Compound	Symmetry	Case	Functional	Remark	Result	lab value
Al2Ir6B	-	(111)-oriented film, thickness: approx. 9 Å, indexing: ordered cell, substitution: Cd for outermost Al	LDA	-	work function Φ 5.23 eV	-
tetragonal Bi2AuCa	P4/nmm	neutral oxygen interstitial, 32-atom supercell, referenced to the pure elements	BEEF-vdW	doubtful: it includes the strain energy of another functional's geometry	formation enthalpy -1.88 eV	-
Hf5Zr3N2	C2/c	neutral Hf vacancy (12-fold site), 40-atom cell	PBEsol	-	DOS within ~0.4 eV of EF 0.885 states/eV per atom	-
orthorhombic Au3Y2La3	Immm	(001)-oriented surface, film thickness 10.9 Å	HSE06	-	computed band gap Eg 0.00 eV	-
tetragonal AgY5Mg4	P4/mmm	neutral vacancy on the yttrium sublattice (site 2 of 3), 40-atom supercell, referenced to the pure elements	PBEsol	-	formation enthalpy 1.67 eV	-
triclinic PtNi3Pd8	P1	-	r²SCAN	-	net spin moment 0.49 Bohr magnetons per atom	-
trigonal Ca3N2 (calcium nitride)	P-3m1	(10-11)-oriented surface, film thickness 8.9 Å	PBEsol	-	surface energy 0.74 J m⁻²	-
NiSrSi2	-	(11-20)-oriented film, film thickness ~10 Å, plane indexed on the ordered lattice	PBEsol	-	length of lattice vector a 6.170 angstrom; lattice parameter b 6.750 angstrom; average nearest-neighbor distance ⟨dNN⟩ 2.490 angstrom; out-of-plane distance between the outermost atoms 8.371 angstrom	-
triclinic Rb2Sb2SSe3	P1	phosphorus substituting for selenium (site 1 of 3), 1 out of 12	PBEsol	-	substitution energy E_sub 1.95 eV	-
orthorhombic SnAu3Ba2Sb4	C222	yttrium substituting for barium, 1 out of 6	r²SCAN+rVV10	-	DOS within ~0.4 eV of EF 0.296 states/eV per atom	-
rhombohedral ThOHCl	R-3m	neutral vacancy on the chlorine sublattice, supercell size: 32 atoms	r²SCAN+D4	-	computed largest Eg near the Fermi energy 3.337 eV; computed E_LUMO − E_HOMO 0.584 eV	-
stetindite (cerium(IV) silicate)	-	-	PBEsol	-	atomic volume 12.6 A^3/atom	volume = 12.49 Å³/atom (diffraction)
ilmenite zinc metastannate	-	(11-20)-oriented surface, film thickness 5.3 Å	LDA	-	computed direct band gap 1.448 eV	bulk ZnSnO3 (R-3): band gap = 3.7 eV (powder, optical absorption)
triclinic Co4FeCr	P-1	-	MEAM (force field)	-	compression modulus 206 GPa	-
monoclinic Sn4AuNi2	C2/m	-	PBEsol	-	atomic volume 19.4 A^3/atom	-
PdAuAl4	P4/mmm	-	r²SCAN+D3(BJ)-ATM+SOC	doubtful: it includes the strain energy of another functional's geometry	formation enthalpy -0.57 eV atom⁻¹	-